Simulation summary

- GaAl2N3 (I4/mmm), +2% uniaxial strain along [100]: PBEsol strain energy 4.835 meV/atom, longitudinal stress in uniaxial tension (+) or compression (−) 9.055 GPa
- ordered Ga$_{0.5}$Al$_{0.5}$P (P$\bar{4}$m2): PBEsol Debye temperature Θ$_D$ from the average sound velocity 471.7 K
- La4SbP3 (Pm-3m): PBE cell volume per atom 30 A^3/atom
- W2IrPt (Pmm2): PBEsol electrical resistivity at 300 K 12 micro-ohm cm
- HfTaVC2 (R3m), on the lattice of TiTaVC2: PBEsol ρλ along the c-axis 22.23 10⁻¹⁶ Ω m²
- Mg$_4$H$_5$F$_3$ (Imm2): HSE06@PBE calculated band gap E$_g$ 5.6 eV
- MoRu$_3$ (P$\bar{6}$m2): PBEsol ρλ figure of merit for basal-plane transport 5.164 10⁻¹⁶ Ω m², ρλ along the c-axis 6.460 10⁻¹⁶ Ω m²
- zinc-blende BeSe (F-43m), -2.25% biaxial strain in the (001) plane: GFN1-xTB (tight binding) strain energy 9.490 meV/atom, half-trace of the in-plane stress tensor (compression negative) -4.099 GPa
- Pt (platinum), under biaxial strain of +2.4% in the (001) plane: PBE density of electronic states g(E) within roughly 0.2 eV on either side of the Fermi level 1.875 states/eV per atom, ⟨v$_F$⟩ 4.051 10⁵ m/s, strain energy 11.63 meV/atom, half-trace of the in-plane stress tensor (compression negative) 4.453 GPa
- beta-cobalt aluminide: PBEsol D$_{calc}$ 6.343 g/cm3, ⟨d$_{NN}$⟩ 2.445 Å, lattice parameter a 2.823 Å, average distance from the Co site to its 8 nearest neighbors 2.445 Å; vs measured: density 6.04 g/cm³ (cubic, theoretical density), a = 2.86 Å (CsCl type)
- hcp elemental silver (P6$_3$/mmc), +2% axial strain in the [1$\bar{1}$00] direction: SCC-DFTB (tight binding) (remark: without LO-TO splitting) highest optical phonon frequency at Γ 105 cm⁻¹
- rock-salt cesium chloride: PBEsol cell volume per atom 41 A^3/atom; vs measured: volume 43.24 Å³/atom (diffraction)
- Al2Cu (Immm): PBEsol K$_0$ 108 GPa; vs measured: Al2Cu (I4/mcm): bulk modulus 117 GPa (powder, equation of state fit)
- PtCu$_2$Al (Fm$\bar{3}$m): r2SCAN density of electronic states g(E) within roughly 0.2 eV on either side of the Fermi level 0.302 states/eV per atom, ⟨v$_F$⟩ 10.83 10⁵ m/s
- L12 YPt$_3$: LDA cell volume per atom 16 A^3/atom; vs measured: volume 16.93 Å³/atom (diffraction)
- OsO2 (P42/mnm): LDA density of electronic states g(E) within roughly 0.2 eV on either side of the Fermi level 0.466 states/eV per atom